Computed values

WPb₂ [P6₂22] was studied in DFT-PBEsol, where its elastic stiffness constant C33 equals 209.3 GPa, its elastic stiffness constant C44 equals 37.02 GPa, its Voigt-Reuss-Hill Poisson ratio ν_VRH equals 0.343, its longitudinal wave velocity of the polycrystalline aggregate equals 3.239 km/s, its transverse sound velocity vt of the polycrystalline aggregate equals 1.582 km/s and its θD from elastic constants equals 189.8 K.
AsSbSe₂Te [R3m] was studied in PBE+D3(BJ), where its elastic stiffness constant C33 equals 52.19 GPa, its elastic stiffness constant C44 equals 37.50 GPa and its Voigt-Reuss-Hill Poisson ratio ν_VRH equals 0.236.
KYSi₂O₆ [P4/mmm] (P = 4 GPa) was studied in DFT-PBEsol, where its elastic stiffness constant C33 equals 418.8 GPa and its elastic stiffness constant C44 equals 218.9 GPa.
In experiments on Se (P3121), the C33 is 74.1 GPa (hexagonal, single crystal, 300 K), the C44 is 14.9 GPa (hexagonal, single crystal, 300 K), the Poisson's ratio is 0.27, the longitudinal speed of sound is 3350 m/s (293 K) and the Debye temperature is 151.7 K (hexagonal, calorimetric). In experiments on Se (amorphous), the transverse speed of sound is 0.96 km/s (290 K). gray Se was studied in DFT-r2SCAN, where its elastic stiffness constant C33 equals 81.14 GPa, its elastic stiffness constant C44 equals 14.22 GPa, its Voigt-Reuss-Hill Poisson ratio ν_VRH equals 0.270, its longitudinal wave velocity of the polycrystalline aggregate equals 2.333 km/s, its transverse sound velocity vt of the polycrystalline aggregate equals 1.310 km/s and its θD from elastic constants equals 141.1 K.
Within DFT-PBEsol, YGaN₂ [P3m1] is found to have an elastic stiffness constant C33 of 180.7 GPa, an elastic stiffness constant C44 of 29.95 GPa, a Voigt-Reuss-Hill Poisson ratio ν_VRH of 0.368, a longitudinal wave velocity of the polycrystalline aggregate of 5.800 km/s, a transverse sound velocity vt of the polycrystalline aggregate of 2.652 km/s and a θD from elastic constants of 364.1 K.
Within DFT-PBE, BaGeMoO₆ [P312] is found to have an elastic stiffness constant C33 of 105.3 GPa, an elastic stiffness constant C44 of 30.33 GPa, a Voigt-Reuss-Hill Poisson ratio ν_VRH of 0.332, a longitudinal wave velocity of the polycrystalline aggregate of 5.263 km/s, a transverse sound velocity vt of the polycrystalline aggregate of 2.638 km/s and a θD from elastic constants of 357.5 K.
As measured, GaAs (F-43m) has a Poisson's ratio of 0.24, a Knoop hardness of 7.5 GPa and a transverse speed of sound of 3.35 km/s (single crystal, 300 K, piezoelectrically active shear mode). As measured, GaAs (cubic, F-43m) has a longitudinal speed of sound of 5.2 km/s. Within DFT-PBE, wurtzite GaAs is found to have an elastic stiffness constant C33 of 137.2 GPa, an elastic stiffness constant C44 of 31.90 GPa, a Voigt-Reuss-Hill Poisson ratio ν_VRH of 0.240, a calculated Vickers hardness (empirical relation) of 5.883 GPa, a longitudinal wave velocity of the polycrystalline aggregate of 4.768 km/s and a transverse sound velocity vt of the polycrystalline aggregate of 2.789 km/s.
TaWCo₆ [P4/mmm] was studied in DFT-PBEsol, where its elastic stiffness constant C33 equals 448.1 GPa, its elastic stiffness constant C44 equals 198.8 GPa, its Voigt-Reuss-Hill Poisson ratio ν_VRH equals 0.265, its longitudinal wave velocity of the polycrystalline aggregate equals 6.211 km/s, its transverse sound velocity vt of the polycrystalline aggregate equals 3.512 km/s and its θD from elastic constants equals 517.4 K.
Within DFT-PBEsol, Ca2PBr [P-6m2] is found to have an elastic stiffness constant C33 of 123.3 GPa, an elastic stiffness constant C44 of 17.33 GPa and a Voigt-Reuss-Hill Poisson ratio ν_VRH of 0.358.
Zn2SSe [P-4m2] was studied in DFT-PBEsol, where its elastic stiffness constant C33 equals 103.4 GPa, its elastic stiffness constant C44 equals 36.55 GPa, its Voigt-Reuss-Hill Poisson ratio ν_VRH equals 0.349, its longitudinal wave velocity of the polycrystalline aggregate equals 4.866 km/s, its transverse sound velocity vt of the polycrystalline aggregate equals 2.341 km/s and its θD from elastic constants equals 285.2 K.
Within DFT-PBE, KBiS2 [R-3m] is found to have an elastic stiffness constant C33 of 60.14 GPa, an elastic stiffness constant C44 of 23.02 GPa, a Voigt-Reuss-Hill Poisson ratio ν_VRH of 0.250, a longitudinal wave velocity of the polycrystalline aggregate of 3.837 km/s, a transverse sound velocity vt of the polycrystalline aggregate of 2.216 km/s and a θD from elastic constants of 241.6 K.
Within DFT-PBE, PbAl₂TiO₆ [P4/mmm] is found to have an elastic stiffness constant C33 of 307.8 GPa, an elastic stiffness constant C44 of 108.2 GPa, a Voigt-Reuss-Hill Poisson ratio ν_VRH of 0.255, a longitudinal wave velocity of the polycrystalline aggregate of 7.069 km/s, a transverse sound velocity vt of the polycrystalline aggregate of 4.056 km/s and a θD from elastic constants of 617.1 K.
Cu₂GaScO₄ [P-3m1] was studied in DFT-PBEsol, where its elastic stiffness constant C33 equals 440.7 GPa, its elastic stiffness constant C44 equals 22.95 GPa and its directional harmonic mean hole mass ⟨1/mh*⟩⁻¹ equals 1.300 m0.
r-BN was studied in rev-vdW-DF2, where its elastic stiffness constant C33 equals 36.26 GPa and its elastic stiffness constant C44 equals 6.04 GPa.
Mg2HfGeO6 [R3] was studied in DFT-PBE, where its elastic stiffness constant C33 equals 253.8 GPa, its elastic stiffness constant C44 equals 77.94 GPa, its Voigt-Reuss-Hill Poisson ratio ν_VRH equals 0.280, its longitudinal wave velocity of the polycrystalline aggregate equals 6.543 km/s, its transverse sound velocity vt of the polycrystalline aggregate equals 3.616 km/s and its θD from elastic constants equals 543.0 K.
V4C3Si [P63/mmc] was studied in DFT-r2SCAN, where its elastic stiffness constant C33 equals 416.6 GPa, its elastic stiffness constant C44 equals 194.1 GPa, its Voigt-Reuss-Hill Poisson ratio ν_VRH equals 0.242, its longitudinal wave velocity of the polycrystalline aggregate equals 9.182 km/s, its transverse sound velocity vt of the polycrystalline aggregate equals 5.359 km/s and its θD from elastic constants equals 819.5 K.